Computed values

r²SCAN run on Nd3Si6N11 [P-421m] finished: mass density = 5.00 g/cc, E_compound − E_competing phases = 69 meV atom⁻¹
r²SCAN run on B4 Ba2 O11 Sc2 [#14] finished: volume per atom = 12.3 Å^3/atom [measured: B4 Ba2 O11 Sc2 (C2/c): volume 12.30 Å³/atom (diffraction)]
r2SCAN+rVV10 run on Nb3 O22 S4 V1 [#1] finished: calculated energy band gap = 1.78 eV
r2SCAN+rVV10 run on K3NaZn12O14 [Pm] finished: mass density = 5.01 g/cc, E_compound − E_competing phases = 14 meV atom⁻¹, cohesive energy Ec = 3.76 eV per atom
HSE06+D3 run on Ge1 S3 Sn2 [#62] finished: HSE06 frequency of the strongest IR mode = 171 cm⁻¹, maximum IR mode intensity calculated with HSE06 = 1688 km/mol per formula unit, volume-normalised total infrared band strength at the HSE06 level = 34.33 km/mol per Å³, HSE06 intensity of the strongest IR band as a share of the total IR intensity = 36 %, highest Γ-point phonon frequency without LO–TO splitting (HSE06) = 318 cm⁻¹
r²SCAN run on dinickel phosphide [#62] finished: magnetic moment per atom = 0.00 μB/atom
r²SCAN run on Be2 Hf1 Si2 Y1 [#164] finished: mass density = 6.04 g/cc, E_compound − E_competing phases = 8 meV atom⁻¹, cohesive energy Ec = 5.26 eV per atom, total DOS at the Fermi energy = 0.28 per eV per atom
LDA run on Ba25 Cs2 O28 Ti2 [#99], compare: mixture finished: DFT-LDA atomic volume = 22.36 Å^3/atom, LDA formation energy = -2.789 eV per atom
RPA on RPBE's orbitals, for r2SCAN+rVV10's lowest face run on CuAu-ordered copper aluminum sulfide finished: surface energy in the random phase approximation = 0.42 J/m2
r2SCAN+rVV10 run on Ge2 Hf4 Sb1 Si4 Te1 [#38] finished: mean surface energy of the equilibrium morphology = 1.03 J/m2, largest {hkl} Wulff area fraction = 52 %, flatness of the minimum-surface-energy crystal shape = 2.56, equilibrium crystal shape (ECS) elongation = 1.08, particle sphericity from the Wulff construction = 0.80, 5 nm particle formation energy = -0.421 eV per atom
HSEsol run on F1 Li1 Si1 Sr2 [#51] finished: calculated energy band gap = 0.00 eV
r2SCAN+rVV10 run on Ca4 Hf1 P2 Se3 [#166] finished: formation enthalpy = -1.95 eV per atom
HSE run on Bi1 H2 Li1 O4 [#14] finished: calculated lowest direct bandgap = 2.39 eV
r²SCAN run on LiPt2Al [P4/mmm], (101) surface finished: work function = 4.26 eV
learned potential, on a structure that it relaxed and DFT didn't run on (010) Ag1 Hf3 Te1 surface [#63], slab: large finished: hydrogen adsorption energy predicted by a machine-learning interatomic potential on a structure optimised by the potential rather than by DFT = -0.01 eV, chlorine adsorption energy predicted by a machine-learning interatomic potential on a structure optimised by the potential rather than by DFT = -1.43 eV, MLIP-predicted adsorption energy difference (H minus Cl) at the MLIP-optimized geometry without DFT reoptimization = 1.43 eV
r2SCAN+rVV10 run on F3 O6 Sb7 [#160] finished: mass density = 5.08 g/cc, E_compound − E_competing phases = 182 meV atom⁻¹, cohesive energy Ec = 3.79 eV per atom